Computed values

Formula; Symmetry; System; observed; Method; Remark; Volume per atom [A^3/atom]
tetragonal BeZnSnPbP4; #82; -; -; hybrid DFT (HSE06); -; 21.7
Al6PAs2Sb3; P3m1; -; -; r2SCAN+D4; -; 25.4
monoclinic Mg2VO4; #12; -; -; HISS; -; 11.2
rhombohedral Cs3Ga3Sb2AsH3; #146; -; -; optB88-vdW; -; 27.7
BaCa2P2; P-3m1; -; -; PET-OMAD-S (machine-learned potential); -; 29.9
tetragonal Mg2AuSn; #123; -; -; r2SCAN+SOC; -; 20.4
rhombohedral Ti2AlC; #166; -; -; OFR2; -; 13.8
BaZn2Sn; R-3m; -; -; DFT (r2SCAN); -; 27.3
rhombohedral MgHg2Zn2Te5; #160; -; -; r2SCAN+D3(BJ); -; 31.7
HgZn4Te5; I-4m2; at 8 GPa; -; TM; -; 25.8
La2S3; C2/m; -; La2S3 (Pnma): volume = 25.78 Å³/atom (diffraction); DFT (PBEsol); -; 30.5
rhombohedral In4NP2As; #160; under 6 GPa; -; CHGNet 0.3.0 (machine-learned potential); doubtful: it relaxed to a cell whose proportions differ from the given one's by over 8%; 21.9
tetragonal BNbO4; #141; -; volume = 8.81 Å³/atom (diffraction); DFT (PBEsol); -; 8.8
tetragonal Ti2N2S; #139; -; -; LC-ωPBE; -; 16.1
wurtzite zinc monoxide; #186; -; volume = 11.90 Å³/atom (298 K, diffraction); PET-MAD-S 1.6 (machine-learned potential); -; 11.8
trigonal GeSn6C; #156; +2.4% equibiaxial strain in (0001); -; DFT (PBEsol); -; 29.1
PtSnTe3S; P3m1; +1% uniaxial strain along [11-20]; -; HSE06+D3(BJ); -; 24.1
Mg2V2Zr; I4/mmm; -; -; hybrid DFT (HSE06); "not the ground state; doubtful"; 18.1
monoclinic Lu2Ge2O7 (lutetium digermanate); #12; -; Lu2Ge2O7 (P41212): volume = 12.43 Å³/atom (diffraction); HISS; -; 13.5
rhombohedral Sn4SSeTe2; #166; -; -; DFT-LDA; -; 27.3
Ta4AlGa; I422; -; -; PET-MAD-S 1.6 (machine-learned potential); -; 16.8
orthorhombic SiGe; #44; under 1 GPa; -; GFN1-xTB (tight binding); -; 24.0
rhombohedral MgZnTe2; #160; -; -; PET-OMat-S (machine-learned potential); -; 32.0
tetragonal Zr4NiRu; #97; -; -; hybrid DFT (HSE06); -; 19.3
monoclinic Na2Al2P2S; #12; -; -; DFT (r2SCAN); -; 21.3
tetragonal Cu3SbTe4; #121; -; -; AM05; -; 27.7
wurtzite magnesium telluride; -; -1.5% equibiaxial strain in (0001); unstrained MgTe (P63mc): volume = 33.00 Å³/atom (diffraction); DFT (PBEsol); -; 32.8
tetragonal CuPtCd4; #123; -; -; DFT-LDA; -; 19.8
orthorhombic W4Si3Ge5; #44; under 5 GPa; -; DFT (PBEsol); -; 14.0
orthorhombic CdHgSTe; #25; -; -; r2SCAN0; -; 29.8
tetragonal TiNiIrSn; #119; -; -; r2SCAN+rVV10; -; 15.0
trigonal Sn2GeSi9; #156; -; -; DFT (PBEsol); -; 22.3